Au2CuIn [Fm-3m, #225] by r2SCAN meta-GGA -> crystal density 13.98 g/cm^3, average nearest-neighbor distance ⟨dNN⟩ 2.805 Å, cell length a 6.478 Å, closest interatomic contact involving gold 2.805 Å
Y2CuAgSe4 [C2/m, #12], ordered C2/m structure with 100% unlike-atom pairs by MACE-MPA-0 (machine-learned potential) -> E_form -1.21 eV atom⁻¹
GaAl2As3 [P3m1, #156] by GGA-PBEsol -> directionally averaged hole effective mass (harmonic mean) 0.165 m_e
Co2Pt2Cu3 [C2/m] by MACE-MPA-0 (machine-learned potential) -> minimum optical phonon frequency ω_min at the Γ point (imaginary modes negative) 83.37 1/cm
SrLa2SnO6 [R3, #146], ordered R3 structure with 67% unlike-atom pairs by HSE06 hybrid DFT (remark: doubtful: a label or description may not fit the structure that was computed) -> relative energy taking the R3 atomic ordering with 71% unlike-species pairs as zero -5.386 meV atom⁻¹
hexagonal Ti3Sn, (0001) in-plane biaxial strain of -2% by r2SCAN meta-GGA -> strain component in the direction normal to (0001) 1.209 %
Nb3Co3GeSi2 [P-6] by r2SCAN meta-GGA -> cell volume per atom 13.6 Å3/atom
KMn4As3 [P4/mmm, #123] by r2SCAN meta-GGA -> magnetic moment 2.18 μ_B/atom
As2SO2 [C2, #5], (001) in-plane biaxial strain of +3% by HSE12 -> calculated E_gap 3.93 eV
WNi4Al3 [I4/mmm, #139], +1% [001] uniaxial strain by r2SCAN meta-GGA -> strain averaged over the two transverse directions -0.406 %
InGa7Se7S [P3m1], +2% biaxial strain in the (0001) plane by rev-vdW-DF2 -> calculated min. direct gap 0.249 eV
BeMg3S4 [I-42m, #121] by GGA-PBEsol -> directionally averaged hole effective mass (harmonic mean) 0.626 m_e, G_VRH 24.47 GPa, Young's modulus E in the Hill approximation 65.37 GPa, elastic stiffness coefficient c11 87.34 GPa, elastic stiffness coefficient c12 55.71 GPa
hexagonal Sb2Te, +3% [11-20] uniaxial strain by r2SCAN+D3(BJ) -> cell length a 4.308 Å, c-axis lattice parameter 17.54 Å, crystal density 6.433 g/cm^3, average nearest-neighbor distance ⟨dNN⟩ 2.972 Å, shortest Te nearest-neighbour distance 2.993 Å, distance from tellurium to the furthest atom in its first coordination sphere 3.178 Å; vs lab value: unstrained Sb2Te (P-3m1): a = 4.272, c = 17.633 Å
La4PtO8 [Cmmm, #65] by PET-OMAD-S (machine-learned potential) -> cell volume per atom 14.7 Å3/atom
PbMoF6 [R-3, #148] by vdW-DF-C09 (remark: doubtful: it includes the strain energy of another functional's geometry) -> E_form -2.47 eV atom⁻¹
SnGeSi7C3 [Cm, #8] by r2SCAN meta-GGA -> shortest C nearest-neighbour distance 1.875 Å, distance from carbon to the furthest atom in its first coordination sphere 2.098 Å
YbRh3B2 [P6/mmm, #191] by r2SCAN meta-GGA -> cell length a 5.518 Å, c-axis lattice parameter 2.904 Å, crystal density 10.92 g/cm^3, average nearest-neighbor distance ⟨dNN⟩ 2.280 Å
La2AsBi [P4/mmm, #123], constrained to the Y2AsBi lattice by HSE06 hybrid DFT -> calculated E_gap 0.00 eV
Ir2Rh4Al3Ga3 [Pmmm, #47] by CHGNet 0.3.0 (machine-learned potential) -> cell volume per atom 13.9 Å3/atom
stannite CuMn2InSe4, +1% [110] uniaxial strain by r2SCAN+rVV10 -> cell volume per atom 24.4 Å3/atom
CS2 [P42/mnm, #136], (001) in-plane biaxial strain of +2.25% by rVV10 (remark: doubtful) -> directionally averaged hole effective mass (harmonic mean) 1.271 m_e
MgInSnSb [P4mm, #99], +1.5% [001] uniaxial strain by r2SCAN meta-GGA -> cell length a 3.343 Å, c-axis lattice parameter 9.248 Å, crystal density 6.099 g/cm^3, average nearest-neighbor distance ⟨dNN⟩ 3.168 Å, shortest Mg nearest-neighbour distance 3.086 Å, distance from magnesium to the furthest atom in its first coordination sphere 3.343 Å
Ba3Mg2Cu2As4 [P-3m1], +1% uniaxial strain along [11-20] by B1WC (remark: doubtful: the step to a band edge, which was taken from another method's bands, may not hold here) -> calculated E_gap 1.03 eV
Y3GaO6 [Cmc21, #36] by HSE06+BSE -> real part of the complex refractive index at 589 nm with excitonic effects 2.050